First-principles data

YFeBC (No. 26) | r2SCAN meta-GGA | mean atomic volume 13 Å³ per atom
Cu2PSe4F (No. 12) | r²SCAN+rVV10 | mean atomic volume 21 Å³ per atom
CaScCF (No. 129) | r2SCAN meta-GGA | mean atomic volume 19 Å³ per atom
MoAgAsS (R3m) | r²SCANh | mean atomic volume 18 Å³ per atom
MnF2 (Pbcn) | r²SCAN+U | mean atomic volume 13 Å³ per atom [observed: MnF2 (P42/mnm): volume 13.10 Å³/atom (diffraction)]
Ti2Co3CuAl2 (No. 224) | r2SCAN meta-GGA | mean atomic volume 13 Å³ per atom
IrO3F (No. 2) | r²SCAN+rVV10 | mean atomic volume 12 Å³ per atom
Sr2TaP2 (No. 2) | r2SCAN meta-GGA | mean atomic volume 30 Å³ per atom
MnFeHfN3 (No. 62), no spin | r2SCAN meta-GGA | mean atomic volume 10 Å³ per atom
Mg2MnRuN4 (No. 10) | r2SCAN meta-GGA | mean atomic volume 9 Å³ per atom
Fe3(PO4)(OH)6·3H2O (C2) | r²SCAN+U+rVV10 | mean atomic volume 9 Å³ per atom
CrB-type yttrium monosilicide | r2SCAN meta-GGA | mean atomic volume 22 Å³ per atom
Fe2CoGa5 (No. 123) | r2SCAN meta-GGA | mean atomic volume 13 Å³ per atom
Ni3Ir7 (C2/m) | r2SCAN meta-GGA | mean atomic volume 13 Å³ per atom
Al3O4(OH) (No. 5) | r2SCAN meta-GGA | mean atomic volume 8 Å³ per atom
YPtGe (No. 44) | r2SCAN meta-GGA | mean atomic volume 20 Å³ per atom